Computed values

According to r²SCAN, monoclinic SrIn$_4$As$_2$ (C2/m) has a density of 6.085 g/cm³, a mean distance to the nearest neighbour of 2.856 Å, a lattice constant a of 11.94 Å, a lattice constant b of 3.961 Å, a lattice constant c of 9.061 Å and a β of the conventional cell of 117.4 °.
According to HSE, tetragonal MnCdS$_2$ (P$\bar{4}$m2) (remark: not the ground state) has a calculated band gap of 2.14 eV. Measurements on Mn0.5Cd0.5S (alloy) find an optical gap of 2.24 eV (powder, direct-gap plot, (αhν)^2, diffuse reflectance Tauc plot).
According to r²SCAN, orthorhombic CsYHgSe$_3$ (Cmcm) (uniaxially strained by -0.75% along [010]) has a volume of 31.8 Å³ per atom. When unstrained CsYHgSe3 (Cmcm) is measured, the volume is 30.65 Å³/atom (153 K, diffraction).
According to r²SCAN, rhombohedral Au$_2$Pb$_5$ (R$\bar{3}$m) (at 0.5 GPa) has a lattice constant a of 4.746 Å, a lattice constant c of 31.16 Å, a density of 11.72 g/cm³, a mean distance to the nearest neighbour of 2.980 Å, a shortest distance from Pb to its first shell of neighbours of 2.923 Å and a longest distance from Pb to its first shell of neighbours of 3.580 Å.
According to PET-OMat-S (machine-learned potential), Hf2Rh6C (Fm-3m) has a shear modulus (Hill average) of 105.0 GPa, a Young's modulus (Hill average) of 272.9 GPa, an elastic constant C11 of 337.2 GPa, an elastic constant C12 of 170.5 GPa, an elastic constant C44 of 122.6 GPa and a Poisson's ratio (Hill average) of 0.299.
At the HSE06+D3 level, C12H24N2Se2 (P-1) shows a calculated band gap of 2.48 eV.
According to G0W0+BSE, triclinic C$_{11}$H$_{17}$NS$_3$ (P1) has a binding energy of the lowest direct exciton of 1.485 eV and a refractive index at 589 nm with excitons of 1.718.
According to r²SCAN, monoclinic Cs$_2$Cu$_2$HfSe$_4$ (P2) (C222 chemical order, 50% hetero-pairs) has an energy relative to the C222 order with 100% unlike pairs of 42.98 meV/atom.
At the r²SCAN level, cubic ordered ZnS$_{0.25}$Te$_{0.75}$ (P$\bar{4}$3m) shows a hole mass (harmonic mean over directions) of 0.253 m_e.
At the evGW0@r2SCAN level, tetragonal Mg$_2$Ti$_2$Ir$_2$InAl (P$\bar{4}$m2) shows an onset of strong absorption (10 per μm) of 1.735 eV, a reflectance at 589 nm of 55.63 %, a refractive index at 589 nm of 6.181, an extinction coefficient at 589 nm of 2.040, a refractive index at 193 nm of 1.493 and an extinction coefficient at 193 nm of 2.489.
At the SCAN+rVV10 level, orthorhombic BaGa$_2$Se$_2$Te$_2$ (Cccm) shows a formation energy of -1.01 eV per atom.
At the DFT-LDA level, Ta2Te9 (C2/c) shows a calculated smallest direct gap of 0.262 eV.
At the PBEsol+SOC level, tetragonal W (I4/mmm) shows a density of states within about 0.4 eV of the Fermi level of 0.758 states/eV per atom.
According to DFT-LDA, CH2ClI (Pna21) has a hole mass (harmonic mean over directions) of 2.919 m_e.
According to PBE0, monoclinic Ag$_3$P$_{11}$ (Cm) (biaxial ε$_∥$ = -4.5%, (001) plane) has a calculated band gap of 1.99 eV.
At the GGA-PBEsol level, hexagonal YPdSi (P6$_3$/mmc) shows a density of states within about 0.2 eV of the Fermi level of 0.633 states/eV per atom, a shear modulus (Hill average) of 48.35 GPa, a Young's modulus (Hill average) of 126.2 GPa, an elastic constant C11 of 225.9 GPa, an elastic constant C12 of 101.6 GPa and an elastic constant C13 of 88.57 GPa.
According to MACE-MPA-0 (machine-learned potential), monoclinic AlIn$_5$P$_4$Sb$_2$ (Cm) has a volume of 28.3 Å³ per atom.
At the DFT-LDA level, rhombohedral ordered Sr$_{0.5}$Ca$_{0.5}$O (R$\bar{3}$m) shows a calculated smallest direct gap of 3.517 eV.
At the r2SCAN+D3(BJ)-ATM level, monoclinic KRuO$_3$ (P2$_1$/c) (biaxial ε$_∥$ = +1%, (001) plane) shows a largest spin moment on one atom of 0.482 μB.
At the MACE-MPA-0 (machine-learned potential) level, bixbyite In$_2$O$_3$ shows a volume of 13.7 Å³ per atom. Measurements on it find a volume of 12.94 Å³/atom (diffraction).
At the GGA-PBEsol level, tetragonal HfTiZr$_4$In$_4$ (P4/m) (remark: without LO-TO splitting) shows a highest zone-center phonon of 240 cm⁻¹.
According to r2SCAN+D3(BJ), C16H11IO (P1) has a density of 1.821 g/cm³, a mean distance to the nearest neighbour of 1.181 Å, a lattice constant a of 3.999 Å, a lattice constant b of 6.451 Å, a lattice constant c of 12.69 Å and a mean distance from the I site to its first shell of neighbours of 2.094 Å.
According to WC, tetragonal CoNi$_2$Ga (P4/mmm) has a density of states within about 0.2 eV of the Fermi level of 1.075 states/eV per atom, a mean Fermi velocity of 2.086 10⁵ m/s, a spin polarisation near the Fermi level of -67.23 % and a largest spin moment on one atom of 1.212 μB.
According to MS-B86bl, cubic TiFe$_4$In (F$\bar{4}$3m) (remark: doubtful) has a volume of 13.4 Å³ per atom.